In the lab, Li (Im-3m) shows a volume of 21.63 Å³/atom (293 K, diffraction). With vdW-DF3-opt2, we obtain for bcc Li an atomic volume of 20 Å^3/atom.
With revPBE, we obtain for B<sub>6</sub>Ca<sub>10</sub>Ge<sub>16</sub>O<sub>51</sub> (Pba2, no. 32) an a-axis length of 15.419 Å, a b of 26.912 Å and a c-axis lattice parameter of 4.817 Å.
Experimentally, AgBiBr6Cs2 (Fm-3m) has a band gap of 2.19 eV (elpasolite (double perovskite), powder, indirect). With G₀W₀@r2SCAN, plus r2SCAN's shift by spin-orbit coupling, we obtain for AgBiBr<sub>6</sub>Cs<sub>2</sub> double perovskite (structure relaxed with r2SCAN+rVV10) a computed bandgap of 2.3 eV.
Experiment gives TmZn (Pm-3m) a C44 of 52.2 GPa (300 K). With rev-vdW-DF2, we obtain for B2 TmZn an elastic modulus C<sub>33</sub> of 98.0 GPa, an elastic modulus C<sub>44</sub> of 48.1 GPa and an elastic modulus C<sub>66</sub> of 48.1 GPa.
Calculations on antifluorite Na2Se (Fm-3m) with BLYP yield a computed bandgap of 2.0 eV.
Calculations on Fe2P-type GePt<sub>2</sub> (P-62m, no. 189) with HSE06 hybrid DFT yield an atomic volume of 15 Å^3/atom.
When FeNi3 (Pm-3m) is measured, the volume is 11.14 Å³/atom (diffraction). Calculations on awaruite (FeNi<sub>3</sub>) with r2SCAN meta-GGA yield an atomic volume of 11 Å^3/atom.
Experiment gives Ba2MgO6W (Fm-3m) a = 8.134 Å (295 K, X-ray diffraction). With r2SCAN+rVV10, we obtain for double perovskite Ba<sub>2</sub>MgO<sub>6</sub>W an a-axis length of 8.082 Å.
When BrCuSe3 (phase not stated) is measured, the optical gap is 2.0 eV (single crystal, 298 K, approximate value, spectral reflectance). Calculations on BrCuSe<sub>3</sub> (Pmna, no. 53) with HSE06 hybrid DFT yield a computed bandgap of 2.2 eV.
In experiments on CSi (F-43m), the shear modulus is 168 GPa (β, ZnS type), the Young's modulus is 400 GPa (β, ceramic), the Poisson's ratio is 0.21 (β, ceramic), the C12 is 142 GPa (β, single crystal, 298 K) and the C44 is 256 GPa (β, single crystal, 298 K). With r2SCAN meta-GGA, we obtain for beta-CSi an aggregate shear modulus of 204 GPa, an aggregate Young's modulus of 471 GPa, an isotropic Poisson's ratio of 0.154, an elastic modulus C<sub>12</sub> of 133 GPa, an elastic modulus C<sub>13</sub> of 133 GPa and an elastic modulus C<sub>44</sub> of 263 GPa.
Experimentally, Cr2Zr (Fd-3m) has a = 7.207 Å (C15 Cu2Mg type, high-temperature phase). With rev-vdW-DF2, we obtain for C15 Cr<sub>2</sub>Zr an a-axis length of 7.091 Å.
In experiments on BiO4Ta (phase not stated), the static permittivity is 43.5 (ceramic, at microwave frequency). Calculations on BiO<sub>4</sub>Ta (Pnna, no. 52) with r2SCAN meta-GGA yield a static ε<sub>r</sub> of 57.
Experimentally, H2Mg7O16Si4 (Pmma) has a volume of 9.28 Å³/atom (diffraction). Calculations on H<sub>2</sub>Mg<sub>7</sub>O<sub>16</sub>Si<sub>4</sub> (C2, no. 5) with rVV10 yield an atomic volume of 10 Å^3/atom.
Experiment gives B2Mg (P6/mmm) a bulk modulus of 155 GPa (hexagonal B2Mg (AlB2 type), powder, 300 K, synchrotron x-ray diffraction in diamond anvil cell). With DFT (PBEsol), we obtain for AlB2-type B<sub>2</sub>Mg an incompressibility of 152 GPa.
As measured, Mg (P63/mmc) has a C33 of 62 GPa (hexagonal, single crystal), a C44 of 16.4 GPa (experimental value quoted from the AIP Handbook) and a C66 of 16.9 GPa (hexagonal, single crystal, 298 K). With vdW-DF2, we obtain for hcp Mg an elastic modulus C<sub>33</sub> of 53.6 GPa, an elastic modulus C<sub>44</sub> of 13.9 GPa and an elastic modulus C<sub>66</sub> of 14.3 GPa.
When IrS2 (Pnma) is measured, the optical gap is 0.9 eV (orthorhombic, polycrystal, p-type). Calculations on IrS<sub>2</sub> (Pnma, no. 62) (geometry optimized with r2SCAN) with LC-ωPBE yield a computed lowest direct bandgap of 5.58 eV.